DFT results

Crystal, Space group, System, Method, Remark, Result, expt.
wurtzite BP, -, "-3.6% [0001] uniaxial strain, lateral dimensions fixed", GFN1-xTB (tight binding), -, calculated smallest direct gap 2.484 eV, "BP (F-43m): smallest direct gap = 4.25 eV (film, photo- and electroreflectance)"
WPtRh, P4/nmm, -, PET-OMat-S (machine-learned potential), without LO-TO splitting, highest zone-center phonon frequency 223 cm⁻¹, -
BaAu₂In₂, I4/mmm, -, SOGGA, without LO-TO splitting, highest zone-center phonon frequency 143 cm⁻¹, -
AgCuAl4, P4/mmm, -, r2SCAN, -, volume 17.1 Å³ per atom, -
VW₃, Immm, -, PBEsol+DMFT, -, largest lasting moment of a d shell in the paramagnet 0.107 μB; largest instantaneous moment of a d shell 1.782 μB; mass enhancement of the quasiparticles 1.072, -
K2NiF4-type Rb2MgF4, I4/mmm, "+3% uniaxial strain along [100], other dimensions held", HSE06, -, lowest optical phonon at the zone centre (negative if imaginary) 76.33 cm⁻¹, -
Mo₃C₂P, R32, -, PBEsol+DMFT, -, largest lasting moment of a d shell in the paramagnet 0.078 μB; largest instantaneous moment of a d shell 1.717 μB; mass enhancement of the quasiparticles 1.079, -
HfW₂C₃, P3̄m1, -, SevenNet-l3i5 (machine-learned potential), -, elastic constant C44 88.48 GPa; Poisson's ratio (Hill average) 0.378; longitudinal speed of sound in a polycrystal 5.499 km/s; transverse speed of sound in a polycrystal 2.433 km/s; elastic Debye temperature 366.5 K, -